First-principles data

Sc6InN7 in C2/m, neutral vacancy on the scandium sublattice (V(Sc)) (site 1 of 3), 28-atom supercell | HSE (remark: doubtful: the moment doesn't fit the electron count, so bands are partly filled on this k-mesh) | computed max. energy gap near E_F 1.440 eV | computed energy gap between occupied and unoccupied states 0.000 eV | net μ_spin per cell 2.253 μB | largest single-site spin moment (m_max) 0.475 μB
W3S4Se2 in Cm, Cl substituting for S (site 1 of 4), 8.33% Cl | GGA-PBE | computed max. energy gap near E_F 0.809 eV | computed energy gap between occupied and unoccupied states 0.000 eV
GeBi3SbTe7 in P3m1 | HSE06@PBE | computed max. energy gap near E_F 0.528 eV | computed energy gap between occupied and unoccupied states 0.528 eV
aluminium antimonide in I-4m2, +1.6% biaxial strain in the (001) plane | GGA-PBEsol | computed max. energy gap near E_F 0.923 eV | computed energy gap between occupied and unoccupied states 0.923 eV; vs measured: unstrained AlSb (F-43m): band gap = 1.68 eV (27 K)
SnGeSe2 in Pmc21, neutral Se vacancy (next to 1 Ge and 2 Sn), 32-atom cell | vdW-DF | computed max. energy gap near E_F 0.715 eV | computed energy gap between occupied and unoccupied states 0.715 eV
SnGe2SeTe2 in P3m1, selenium-site bromine (Br(Se)), 1/4 substitution | r2SCAN+rVV10 | computed max. energy gap near E_F 0.635 eV | computed energy gap between occupied and unoccupied states 0.000 eV
GeSi11 in P3m1, neutral Si-on-Ge antisite, 48-atom cell | PW91 | computed max. energy gap near E_F 0.396 eV | computed energy gap between occupied and unoccupied states 0.396 eV
Al5GaN6 in P31m, nitrogen-site carbon (C(N)) (site 3 of 3), dopant: C, 16.7% | PBE0 | computed max. energy gap near E_F 4.027 eV | computed energy gap between occupied and unoccupied states 0.000 eV | net μ_spin per cell 1 μB | largest single-site spin moment (m_max) 0.324 μB
Li2TaSbO6 in R3, neutral Li vacancy (site 1 of 2), 40-atom cell | LDA | computed max. energy gap near E_F 3.162 eV | computed energy gap between occupied and unoccupied states 0.000 eV
Cr2O3 in R-3c, neutral O interstitial, 40-atom cell | GGA-PBEsol | computed max. energy gap near E_F 1.256 eV | computed energy gap between occupied and unoccupied states 1.256 eV; vs measured: undoped Cr2O3 (R-3c): band gap = 3.3 eV (crystalline)
ordered Ge0.5Si2.5N4 in Pm, neutral germanium antisite on the silicon site (Ge(Si)) (site 5 of 5), 28-atom supercell | PBEsol0 | computed max. energy gap near E_F 6.135 eV | computed energy gap between occupied and unoccupied states 6.135 eV
ordered WSe1.5Te0.5 in P3m1, tellurium-site iodine (I(Te)), 1/4 substitution | PBE+D3(BJ) | computed max. energy gap near E_F 0.557 eV | computed energy gap between occupied and unoccupied states 0.000 eV